DFT results

According to DFT (PBEsol), a N-on-C substitution (NC) (site 2 of 3) in C5Ti8 (R-3m) (1 in every 10 substituted) has a density of electronic states g(E) within roughly 0.4 eV on either side of the Fermi level of 0.473 states/eV per atom.

According to DFT (PBEsol), Ga substituting for Al in B2 IrAl (Pm-3m) (1 in 16) (remark: doubtful) has a density of electronic states g(E) within roughly 0.4 eV on either side of the Fermi level of 0.263 states/eV per atom.

According to DFT (PBEsol), a (10-10)-oriented surface of MoW2 (P-3m1) (film 15.4 angstroms in thickness) has a surface energy per unit area of 3.7 J m-2.

At the DFT (LDA) level, a (1 0 0)-oriented surface of CaCoFeP2 (I-4m2) (film 7.6 angstroms in thickness) (remark: doubtful) shows a density of electronic states g(E) within roughly 0.2 eV on either side of the Fermi level of 0.882 states/eV per atom.

At the revPBE level, a neutral vacancy on the P sublattice (VP) in filled skutterudite Fe4LaP12 (34-atom cell, chemical potentials of the pure elements) (remark: doubtful: it includes the strain energy of another functional's geometry) shows a formation energy E_f of 2.9 eV.

At the DFT (LDA) level, Sb substituting for Hf (next to 6 Se) in HfSeTe (P-6m2) (under -0.5% of biaxial strain in the (0001) plane, 12.5% Sb) shows a density of electronic states g(E) within roughly 0.4 eV on either side of the Fermi level of 0.447 states/eV per atom.

At the DFT (PBE) level, a (1 1 0)-oriented surface of Ta (Im-3m) (film 4.7 angstroms in thickness) shows a density of electronic states g(E) within roughly 0.2 eV on either side of the Fermi level of 1.605 states/eV per atom.

According to DFT (r2SCAN), a B-on-Si substitution (BSi) (site 6 of 9) in ordered Ge0.1Si0.9 (Cm) (with 5.56% boron) has an a-axis length of 12.60 Å, a b-axis length of 3.796 Å, a unit cell dimension c of 9.331 Å, a mean dopant–neighbour distance over the 4 closest atoms of 2.065 Å and an atomic volume change ΔΩ/Ω_0 of -4.543 %.

According to PET-OMat-S (machine-learned potential), CN2Nb2V (I4/mmm) has a single-crystal elastic constant C44 of 89.52 GPa, a Poisson's ratio (Hill) of 0.287, a longitudinal sound speed in the polycrystalline material of 7.778 km/s, a transverse acoustic velocity v_T in polycrystalline form of 4.251 km/s and a θ_D from elastic constants of 641.5 K.

According to DFT (PBE), the (001) surface of HgSb4 (P21/c) (19.1 Å film) has a mean nearest-neighbour distance of 2.843 Å, a slab thickness d between the centres of the outermost atoms of 16.82 Å and a shortest interatomic distance of 2.810 Å.

According to SevenNet-l3i5 (machine-learned potential), ordered In0.75Al0.25P (I-42m) has a mean atomic volume of 25 Å3/atom.

According to DFT (LDA), an atomically thin sheet of 4H-S2Sn (2-layer stack) has a theoretical E_g of 1.3 eV. Experimentally, bulk S2Sn (4-layer polytype, P63mc) has a band gap of 2.22 eV (optical absorption).

According to DFT (LDA), an atomically thin sheet of HgSe3Sn (P3m1) (2-layer stack) (remark: doubtful) has a workfunction of 6.1 eV.

According to DFT (PBEsol), the (100) surface of SnSiO4 (P-421m) (8.9 Å film) has an ionization potential (IP) of 7.6 eV.

At the hybrid DFT (HSE06) level, Cu3NbS3Se (R3m) (remark: doubtful: it includes the strain energy of another functional's geometry) shows a mixing enthalpy with respect to P-43m Cu3NbS4 and P-43m Cu3NbSe4 of -1.959 meV/atom.

According to hybrid DFT (HSE06), a (10-10)-oriented surface of InN3Sc2 (P-3m1) (film 11.2 angstroms in thickness) has a theoretical E_g^dir of 0.900 eV.

At the r2SCAN+rVV10 level, neutral Ta on the Si site (TaSi) (next to 4 Mo, 5 Si and 1 Ta) in Mo2Si8TaW (Pmmm) (24-atom supercell) shows a density of electronic states g(E) within roughly 0.4 eV on either side of the Fermi level of 0.213 states/eV per atom.

According to revTPSS, a slab cut parallel to the (0001) plane of O2Si (ca. 9 Å thick, outermost oxygen exchanged for selenium) has an EA of 3.9 eV.

At the WC level, a (1 0 0)-oriented surface of GaO4P (I-4) (film 9.9 angstroms in thickness) shows an EA of 5.2 eV.

At the HSE06@PBE level, a (11-20)-oriented surface of ordered Ga0.5Al0.5N (P3m1) (film 7.9 angstroms in thickness) shows a theoretical E_g of 3.4 eV.

According to DFT (LDA), GeSSe (P3m1) has a mean atomic volume of 20 Å3/atom.

At the DFT (PBE) level, BiO3Ru (R3c) (remark: doubtful) shows a density of electronic states g(E) within roughly 0.4 eV on either side of the Fermi level of 0.623 states/eV per atom.

At the revPBE level, a neutral H interstitial in NbSiC2 (P63mc) (32-atom cell, from the pure elements) (remark: doubtful: it includes the strain energy of another functional's geometry) shows a formation energy E_f of 0.0 eV.

According to DFT (PBEsol), orthorhombic MnCoSi (Pnma) has a formation energy from the elements of -0.5 eV per atom.